mBEEF gives La4Ti3O12 (R-3) ((11-20) plane strained biaxially by +1.2%) a theoretical smallest direct gap of 3.479 eV. As measured, unstrained La4Ti3O12 (R-3) has a band gap of 3.9 eV (powder, diffuse reflectance).

DFT-LDA predicts that MnFe3Ni2Ge2 (Fmmm) (remark: doubtful: it includes the strain energy of another functional's geometry) has a formation energy of -0.2 eV per atom.

hybrid DFT (HSE06) gives BaPdAg2 (R-3m) a formation energy of -0.3 eV per atom.

HSEsol gives monoclinic magnesium tungsten oxide a theoretical band gap of 4.8 eV. Measurements on MgWO4 (P2/c) find an optical gap of 4.17 eV (at an unstated temperature, by ultraviolet–visible spectroscopy, on a sample made by solid-state reaction).

DFT (PBEsol) gives MgHg2Te3 (I-4m2) a shear modulus (Hill average) of 12.96 GPa, a Young's modulus (Hill average) of 35.07 GPa, an elastic constant C11 of 62.57 GPa, an elastic constant C12 of 23.50 GPa, an elastic constant C13 of 34.17 GPa and an elastic constant C33 of 48.25 GPa.

DFT (PBEsol) gives BC8 silicon ((001) plane strained biaxially by -3%) (remark: metallic, and in good metals electrons carry most of the heat; the lattice part leaves out scattering by electrons, so may be too high) a lowest optical phonon at the zone centre (negative if imaginary) of 135.3 cm⁻¹, a mean lattice thermal conductivity at 300 K of 5.597 W/(m K) and a mean lattice thermal conductivity at 300 K with a single isotope of each element of 5.628 W/(m K). Measurements on unstrained Si (Ia-3) find a thermal conductivity of 20 W/(m K) (polycrystal, 300 K, measured total).

hybrid DFT (HSE06) predicts that Au2Cu (P-1) has a volume of 16 Å³ per atom.

DFT (PBEsol) predicts that Ba2Au2SnSbGe4 (Amm2) (remark: without LO-TO splitting) has a highest zone-center phonon of 196 cm⁻¹.

TASK gives Al3B2As5 (Imm2) (lattice parameters set to Al3B2P5 values) a theoretical smallest direct gap of 0.928 eV.

SevenNet-l3i5 (machine-learned potential) predicts that NiAl2 (Cmmm) has a volume of 13 Å³ per atom.

DFT (PBEsol) gives Sc2HfRu2 (P-3m1) (remark: without LO-TO splitting) a highest zone-center phonon of 228 cm⁻¹.

r2SCAN+D4 gives La6BiPSe4 (C2/m) a density of states within about 0.4 eV of the Fermi level of 0.484 states/eV per atom.